Formula & Symmetry & System & lab value & Theory & Bulk modulus [GPa] \\
\hline
ScGaAlN$_{3}$ & #156 & on the lattice of ScInAlN3 & - & DFT (LDA) & 163 \\
pyrite FeS2 & Pa-3 & - & bulk modulus 147.9 GPa (pyrite, from elastic constants) & DFT-PBEsol & 183 \\
HfZr$_{3}$Al$_{2}$C$_{2}$ & #156 & - & - & DFT (r2SCAN) & 134 \\
CsCl-type CuPd & - & - & - & DFT (r2SCAN) & 173 \\
ZrHg$_{3}$ & #221 & - & - & PET-OMAD-S (machine-learned potential) & 102 \\
CsCl-type LiAg & #221 & - & - & DFT-PBEsol & 50 \\
BAl2As2Sb & I-4m2 & - & - & PET-OMAD-S+D3(BJ) (machine-learned potential) & 77 \\
AlB2-type zirconium diboride & - & - & bulk modulus 215 GPa (AlB2 type) & DFT-PBE & 239 \\
IrAgCu$_{2}$ & #156 & - & - & PET-OMAD-S (machine-learned potential) & 183 \\
ordered In$_{0.25}$Al$_{0.75}$As & #215 & - & - & PET-OMAD-S (machine-learned potential) & 63 \\
PtNiSi$_{4}$ & #166 & - & - & PET-OMat-S (machine-learned potential) & 136 \\
ZnHgSe2 & P3m1 & - & - & PET-OMat-S (machine-learned potential) & 47 \\
Rb$_{3}$AgCl$_{4}$ & #221 & - & - & PET-OMAD-S (machine-learned potential) & 20 \\
CSiGe$_{2}$ & #115 & - & - & PET-OMAD-S (machine-learned potential) & 110 \\
cubic zinc selenide & - & - & bulk modulus 62.4 GPa & DFT-PBEsol & 66 \\
C49 hafnium disilicide & #63 & - & - & PET-OMAD-S (machine-learned potential) & 133 \\
GaScIn2N4 & R-3m & - & - & DFT-PBEsol & 196 \\
Hf$_{2}$CuAl & #123 & on the lattice of Ti2CuAl & - & DFT (r2SCAN) & 213 \\
K$_{4}$Br$_{3}$F & #221 & - & - & DFT-PBEsol & 17 \\
Zn$_{3}$STe$_{2}$ & #119 & - & - & DFT-PBEsol & 58 \\
HfTiC2 & I41/amd & - & - & DFT-PBEsol & 253 \\
3C-silicon carbide & - & at 8 GPa & SiC (β (3C), F-43m) at ambient pressure: bulk modulus 225 GPa (298 K, from elastic constants) & DFT-PBEsol & 252 \\
Li$_{4}$H$_{3}$Cl & #221 & - & - & DFT-PBE & 33 \\
AlNi & #166 & - & AlNi (Pm-3m): bulk modulus 166 GPa & DFT-PBEsol & 156 \\